Calculated properties

BaMg2Ge2 in I4/mmm, (112) surface by r²SCAN → surface energy per unit area 0.80 J/m2
Y$_{3}$Ni$_{2}$In in Amm2, orthorhombic by GGA-PBE → volumetric mass density 6.06 g/cc, E$_{hull}$ (compound itself excluded from the hull) 27 meV atom⁻¹, atomization energy per atom 4.52 eV atom⁻¹, density of states at the Fermi level 0.63 per eV per atom
(100)-oriented defect chalcopyrite ZnGa$_{2}$S$_{4}$ surface in I$\bar{4}$, tetragonal by band alignment in G0W0 (on r2SCAN's bands) → ionisation potential of the most stable crystal face from one-shot GW 8.35 eV, G0W0 electron affinity 4.33 eV
silicon with boron and phosphorus concentrations of 10^19.9 and 10^16 cm⁻³ respectively, grown at 1200 °C under a hydrogen partial pressure of 10^−4 bar and post-annealed at 600 °C by VASP (PBEsol with hybrid band edges) → log10 of the hole concentration in cm⁻³ 19.90, acceptor ionization energy E$_{A}$ 0.0274 eV, supersaturation expressed as a chemical potential difference -0.0294 eV
ZrNI in R-3m by vdW-DF3-opt2 → exfoliation energy (E$_{exf}$) 17.7 meV/Å²
(110)-oriented NiIn$_{2}$ surface in I4/mcm, tetragonal by RPBE → RPBE adsorption energy of H 0.06 eV, CO adsorption energy (RPBE) -0.66 eV, energy of adsorption of H minus that of CO using the Hammer–Hansen–Nørskov revised PBE (RPBE) functional 0.72 eV
(100)-oriented LaMgNi$_{4}$ surface in F$\bar{4}$3m, cubic, non-spin-polarized by GGA-PBE → surface energy per unit area 1.32 J/m2
ZnIr2B2 in I4/mmm, #139 by r²SCAN → total magnetic moment per atom 0.00 Bohr magnetons per atom
NaVO$_{2}$(OH)$_{2}$ in Fdd2, orthorhombic by r²SCAN → total magnetic moment per atom 0.00 Bohr magnetons per atom
ThZnPN in P4/nmm by r2SCAN+rVV10 → volumetric mass density 8.00 g/cc, E$_{hull}$ (compound itself excluded from the hull) 27 meV atom⁻¹, atomization energy per atom 5.44 eV atom⁻¹
Rb$_{3}$TlNb$_{4}$N$_{8}$ in P2$_{1}$2$_{1}$2$_{1}$, orthorhombic, zirconium substituting for niobium by the study of a defect (r2SCAN, along one configuration coordinate) → defect Huang-Rhys factor S 8.2
GaAs (dopant: Ge, doping density: 10^18.5/cm³, growth: 900 °C at anion share 0) by VASP (PBEsol with hybrid band edges) → log10 of the hole concentration in cm⁻³ 18.28, decimal logarithm of the compensation charge density in cm⁻³ 16.76, decimal logarithm of the solubility in atoms per cubic centimetre 20.25, supersaturation expressed as a chemical potential difference -0.543 eV
La2IrGe2 in C2/m by r2SCAN+rVV10 → E$_{f}$ -0.90 eV atom⁻¹
(001)-oriented Ir$_{2}$AlSi surface in I4/mmm, tetragonal, alternative termination by r²SCAN → surface energy per unit area 2.24 J/m2
Ho$_{2}$ScNi$_{2}$ in C2/m, monoclinic, interstitial hydrogen by r²SCAN (remark: 4f moments left out) → H binding energy (one added atom) 0.90 eV, relaxation volume of one H interstitial 0.4 Å^3, total magnetic moment of the cell with one extra H atom relative to the pristine cell 0.00 μB
ScF$_{3}$ in Pm$\bar{3}$m, cubic by r2SCAN+rVV10 → E$_{f}$ -4.27 eV atom⁻¹; vs measured: formation enthalpy -396 kcal/mol (298 K)
C-face 3C-SiC(111) with 1/3 ML each of CN, F and H under −0.5% strain by VASP (PBE) → E$_{grafting}$ 0.685 eV per site
MgPt$_{2}$ in I4/mcm, tetragonal by GGA-PBE → total magnetic moment per atom 0.00 Bohr magnetons per atom
Hf$_{2}$Tl$_{2}$B in P$\bar{3}$m1, trigonal by r²SCAN → atomic volume 20.4 Å³/atom
ZrCl$_{4}$ in Pca2$_{1}$, orthorhombic by r2SCAN with spin-orbit coupling, ΔSCF scaled to measurement → E$_{abs}$(Bi³⁺, A band) 3.54 eV
MgSeO$_{3}$ in R$\bar{3}$, rhombohedral by r2SCAN+rVV10 → atomic volume 12.9 Å³/atom
CuGa$_{2}$ in Fm$\bar{3}$m, cubic by r²SCAN → atomic volume 15.8 Å³/atom; vs measured: CuGa2 (P4/mmm): volume 15.59 Å³/atom (diffraction)
(110)-oriented Pt$_{3}$In$_{3}$Ga$_{4}$ surface in Im$\bar{3}$m, cubic by r2SCAN+rVV10 → WF 4.19 eV
SrCa$_{3}$O$_{4}$ in Pm$\bar{3}$m, cubic by r²SCAN → atomic volume 14.7 Å³/atom
LaPt in Cmcm, orthorhombic by r²SCAN → atomic volume 25.3 Å³/atom
BaLuInTe$_{4}$ in Pnma, orthorhombic by r2SCAN+rVV10 → E$_{f}$ -1.31 eV atom⁻¹
TlZnF$_{3}$ in Pm$\bar{3}$m, cubic by the study of doping limits (r2SCAN, against HSE06's band edges) → E$_{F}$ − E$_{V}$ at the p-type doping limit 0.26 eV, depth of the n-type pinning level below the bottom of the conduction band 1.44 eV
Ag$_{6}$Cr$_{2}$O$_{9}$ in Fm$\bar{3}$m, cubic by r2SCAN+U → atomic volume 14.2 Å³/atom
Ac2PbSb in R-3m by r²SCAN → volumetric mass density 8.10 g/cc, E$_{hull}$ (compound itself excluded from the hull) 92 meV atom⁻¹, atomization energy per atom 4.15 eV atom⁻¹, density of states at the Fermi level 0.67 per eV per atom
LaTh2Se4 in Cmmm by r²SCAN → total magnetic moment per atom 0.00 Bohr magnetons per atom
SrBr$_{2}$ in Pnma, orthorhombic by r2SCAN+rVV10 → volumetric mass density 4.57 g/cc, E$_{hull}$ (compound itself excluded from the hull) -829 meV atom⁻¹, atomization energy per atom 4.06 eV atom⁻¹; vs measured: SrBr2 (P4/n): cohesive energy 263.6 kcal/mol; SrBr2 (tetragonal, P4/n): density 4.216 g/cm³ (298 K)
AlOF in Pmmn by HSE → calculated direct gap E$_{g}$^dir 7.72 eV